Q: What does MACE-MPA-0 (machine-learned potential) give for tetragonal HfPt (P4/nmm, #129)?
A: The cell volume per atom is 19 Å³/atom.
Experimentally, HfPt (Pm-3m) has a volume of 16.85 Å³/atom (diffraction).

Task: estimate the HSE12s result for orthorhombic C6MoSi4Ti (Pmm2, #25).
Answer: cell volume per atom 11 Å³/atom